In experiments on LaAlO3 (R-3c), the band gap is 5.6 eV (perovskite). At the rMGGAC level, rhombohedral perovskite lanthanum aluminate shows a computed smallest direct gap of 4.538 eV. At the SevenNet-l3i5 (machine-learned potential) level, orthorhombic ordered Ba<sub>2</sub>Sb<sub>0.75</sub>As<sub>0.25</sub> (Amm2) shows a V/N of 43.3 Å3/atom. According to DFT (PBEsol), cubic Cd1 F6 Sn1 (Fm-3m) (16 GPa) has a static dielectric constant ε<sub>0</sub> of 10.1. Measurements on unstrained AlSb (F-43m) find a smallest direct gap of 2.27 eV (300 K). According to AM05, AlSb (F-43m) (+2.25% shear strain between [110] and [001]) has a computed smallest direct gap of 1.362 eV. According to DFT (PBEsol), Ca4SeTe3 (Cmmm) (+1.5% uniaxial strain along [010]) has a strain-induced change in total energy of 1.846 meV per atom and a σ<sub>uniaxial</sub> (tensile > 0) of 1.292 GPa. At the DFT (PBEsol) level, rhombohedral Au1 Ba2 Cu1 (R3m) shows an elastic stiffness c13 of 8.48 GPa, an elastic stiffness c33 of 21.87 GPa, an elastic stiffness c44 of 4.49 GPa, a free-carrier plasma energy averaged over all directions of 2.648 eV, an intraband plasma energy for polarisation parallel to the basal plane of 2.726 eV and an intraband plasma frequency ω<sub>p</sub> (E ∥ c) of 2.486 eV. At the GAM level, orthorhombic Al1 Cu1 Mg1 (Cmcm) (remark: doubtful: it relaxed to a cell whose proportions differ from the given one's by over 8%) shows a lowest optical phonon frequency at Γ (imaginary shown as negative) of 78.02 cm-1. At the mTASK level, tetragonal ordered Mg<sub>0.5</sub>Cd<sub>0.5</sub>SiAs<sub>2</sub> (I-4) (-2.4% strain applied along the [110] axis) shows a computed smallest direct gap of 2.480 eV. According to optPBE-vdW, CaMgPt2Al (I-4m2) has an electronic DOS in a window of about ±0.2 eV centered on the Fermi energy of 0.413 states/eV per atom. At the DFT (r2SCAN) level, trigonal ordered CsLaS<sub>0.5</sub>Se<sub>1.5</sub> (P3m1) (remark: without LO-TO splitting) shows a highest-frequency Γ mode without LO–TO splitting of 232 cm-1. When CuInO2 (R-3m) is measured, the volume is 13.60 Å³/atom (diffraction). At the PBE0 level, delafossite copper indium oxide shows a V/N of 13.7 Å3/atom. At the DFT (r2SCAN) level, tetragonal Co1 Ge2 Ir1 La2 (P-4m2) shows a magnetic moment of 0.11 μ_B/atom. At the rev-vdW-DF2 level, tetragonal Al4 Ta2 Zr1 (I4/mmm) shows a V/N of 17.6 Å3/atom. At the hybrid DFT (HSE06) level, KZrPO5 (C2/c) (remark: doubtful: it includes the strain energy of another functional's geometry) shows an enthalpy of formation of -2.88 eV/atom. At the vdW-DF3-opt2 level, tetragonal Hf1 Nb1 O4 (I-4m2) (4 GPa) shows an electronic DOS in a window of about ±0.2 eV centered on the Fermi energy of 0.758 states/eV per atom. At the TPSSh level, orthorhombic ordered Hg<sub>0.5</sub>Zn<sub>0.5</sub>S (Pmn2<sub>1</sub>) shows a computed smallest direct gap of 1.288 eV.